Simulation summary

When orthorhombic RbMgAuSe2 (space group Cmme, #67) is calculated with PET-OMAD-S (machine-learned potential), the formation energy is -0.92 eV per atom.
When tetragonal BaCdGaGe2 (space group I-4m2, #119) is calculated with PET-MAD-S 1.6 (machine-learned potential) (remark: doubtful: it relaxed to a cell whose proportions differ from the given one's by over 8%), the bulk modulus is 49 GPa.
When rhombohedral K3TaSeTe3 (space group R3m, #160) (+1.6% axial strain in the [1-100] direction) is calculated with PBEsol, the volume is 36.1 Å³ per atom.
We ran PBEsol on cubic Ca4Po3Te (space group Pm-3m, #221) (+3.6% biaxial strain in (001), no Poisson relaxation) and found that its calculated band gap is 1.42 eV.
We ran PBEsol on rhombohedral ordered Cs1.5Li1.5As (space group R-3m, #166) and found that its bulk modulus is 16 GPa.
When trigonal Cd5SnS5Te (space group P3m1, #156) is calculated with PBEsol, the lowest optical phonon at the zone centre (negative if imaginary) is 16.75 cm⁻¹.
When β-tellurium(VI) oxide (+1.6% axial strain in the [0001] direction) is calculated with PET-OMat-S (machine-learned potential), the volume is 12.2 Å³ per atom. Measurements on unstrained TeO3 (R-3c) find a volume of 11.35 Å³/atom (diffraction).
When trigonal ordered Hf0.5Zr0.5Se1.5Te0.5 (space group P3m1, #156) (ε_biax = +1% in the (0001) plane) is calculated with r²SCAN+rVV10, the volume is 27.2 Å³ per atom.
When tetragonal YTiGe (space group P4/nmm, #129) (lattice parameters set to YZrGe values) is calculated with PBEsol+DMFT, the largest lasting moment of a d shell in the paramagnet is 0.398 μB, the largest instantaneous moment of a d shell is 1.683 μB and the mass enhancement of the quasiparticles is 1.298.
We ran PBEsol on orthorhombic MnAlSn (space group Pnma, #62) (ε_biax = -1.6% in the (001) plane) and found that its lowest optical phonon at the zone centre (negative if imaginary) is 96.15 cm⁻¹.
When TaPdZn2 (space group P4/mmm) is calculated with HSE06, the lowest optical phonon at the zone centre (negative if imaginary) is 105.1 cm⁻¹.
We ran PBEsol on triclinic ordered Mg0.5Cd0.5Se0.25S0.75 (space group P1, #1) and found that its calculated band gap is 1.67 eV.
We ran r2SCAN on monoclinic ordered MgAl1.5In0.5O4 (space group Cm, #8) and found that its static dielectric constant is 16.1.
When orthorhombic Ta2AuGa (space group Cmm2, #35) is calculated with r2SCAN, the density is 15.27 g/cm³, the mean distance to the nearest neighbour is 2.791 Å, the lattice constant a is 3.750 Å, the lattice constant b is 4.286 Å, the lattice constant c is 8.504 Å and the mean distance from the Ga site to its 12 nearest neighbours is 2.860 Å.
We ran r2SCAN on brownmillerite Sr2In2O5 (space group Ima2, #46) (-1% axial strain in the [001] direction) and found that its static dielectric constant is 12.9.
When tetragonal titanium orthosilicate (TiSiO4) (space group I4_1/a, #88) is calculated with PBEsol, the volume is 8.8 Å³ per atom.